[MS2] InGa2AsSb2 (P3m1), -1.2% biaxial strain in the (0001) plane: density of states within about 0.2 eV of the Fermi level = 0.067 states/eV per atom
[rVV10] CrZrCN (R3m, rhombohedral) (remark: not the ground state): density of states within about 0.2 eV of the Fermi level = 0.500 states/eV per atom, mean Fermi velocity = 3.096 10⁵ m/s, spin polarisation near the Fermi level = 55.38 %, largest spin moment on one atom = 2.380 μB
[CAM-B3LYP] LiSrAs (P-6m2, hexagonal): calculated band gap = 3.8 eV
[DFT (r2SCAN)] CdHgZn₃Te₅ (R3m, rhombohedral) (remark: without LO-TO splitting): top optical phonon = 192 cm-1
[PET-OMAD-S (machine-learned potential)] rock-salt CdS (Fm-3m), +4.5% uniaxial strain along [001] (remark: without LO-TO splitting): top optical phonon = 169 cm-1; vs expt.: CdS (F-43m): highest zone-centre phonon 246 cm⁻¹ (film, 4.1 nm, 100 K, in situ resonant Raman)
[DFT (r2SCAN)] Ba₅SrSSe₃Te₂ (Cm, monoclinic) (remark: doubtful): mean electron mass = 0.41 m_e
[DFT (r2SCAN)] Sc₅AuS₈ (F-43m, cubic), lattice fixed to that of Sc₅AgS₈: calculated smallest direct gap = 1.228 eV
[WC] Ca₄PCl₅ (C2/m, monoclinic), uniaxial strain ε = +1% along [100]: volume = 27 Å³/atom
[DFT (PBEsol)] TlTaF₆ (R-3m, rhombohedral) (remark: doubtful: two programs disagree under PBEsol): elastic Debye temperature = 131.9 K
[BEEF-vdW] PdNi₂Ge₄ (R-3m, rhombohedral): volume = 16 Å³/atom
[rVV10] InGeTe (C2/m, monoclinic): volume = 33 Å³/atom
[DFT (PBEsol)] BaNb₂O₆ (C2/m, monoclinic), -2.4% uniaxial deformation along [001], cell otherwise fixed: energy relative to the unstrained cell = 4.149 meV/atom, uniaxial stress, positive in tension = -3.744 GPa
[PET-OMat-S (machine-learned potential)] Cd₂InSbO₆ (R3, rhombohedral): volume = 13 Å³/atom
[DFT (LDA)] RhPt₅ (C2/m, monoclinic): calculated band gap = 0.0 eV
[DFT (r2SCAN)] Zn₆S₅Se (C222, orthorhombic) (remark: without LO-TO splitting): top optical phonon = 328 cm-1
[MACE-MPA-0+D3(BJ) (machine-learned potential)] BaPbI (R-3m), +3% uniaxial strain along [11-20], other dimensions held (remark: without LO-TO splitting): top optical phonon = 110 cm-1